Heusler Pd$_{2}$TiSn by r²SCAN => solar-weighted absorptance of a planar surface 51 %, localized surface plasmon resonance quality factor −ε$_{1}$/ε$_{2}$ at 633 nm 0.00, reflectivity R(λ = 633 nm) 44 %, daylight transmittance at a film thickness of 10 nm 23 %, difference in reflectivity between polarization directions at a wavelength of 633 nm 0 points, second-highest principal plasma energy divided by the highest 1
NaZrCl$_{4}$ (#2) by the Bethe-Salpeter equation (on r2SCAN's bands) => S$_{1}$ exciton binding energy (BSE) 1.708 eV, energy of the lowest singlet exciton relative to the lowest triplet 480.7 meV
HF·H2O (P3) by a switching path (energies and Berry phases in r2SCAN+rVV10) => ideal switching field 17.3 MV/cm
Cr3Si-type Nb$_{3}$Sb by isotropic Eliashberg theory in PBEsol => superconducting T$_{c}$ within the isotropic approximation to Eliashberg theory 0.0 K; vs observed: superconducting temperature 0.2 K
AuSb$_{2}$ (#205) by r²SCAN => energy width of the hyperbolic regime 0.00 eV, C* 2, CIE 1976 lightness (L*) 83, a* (CIE 1976 L*a*b*) 1, yellowness (b*) -2, minimum plasma energy over polarizations 4.87 eV
PrCu2Si2 (I4/mmm) by r²SCAN => shear modulus of elasticity 79 GPa, tensile modulus 193 GPa
Lu2SbHO2 (Fmm2) by r2SCAN+D3 => E$_{form}$ -2.34 eV/atom
CaPdCd$_{2}$ (#63) by PBEsol with the coupling to phonons => electronic heat capacity coefficient γ$_{el}$ 6.51 mJ/(mol K²)
BiHg$_{2}$BeF$_{7}$ (#7) by HSE06 => average volume per atom 17.0 Å³ per atom
RbCaI$_{3}$ (#62) by r²SCAN => E$_{form}$ -1.82 eV/atom
Sc3RuC4 (Immm), wavelength: 633, thickness: 10 by r²SCAN => volume-normalized absorption cross-section of a small spherical particle in water, averaged over λ = 700–1350 nm 3.7 μm² per μm³, imaginary part of the interband dielectric function averaged over 800–2500 nm 13.5
HfSb$_{2}$O$_{6}$ (#143) by r2SCAN+D4, averaged at 300 K => direction-averaged hole mass 0.64 mₑ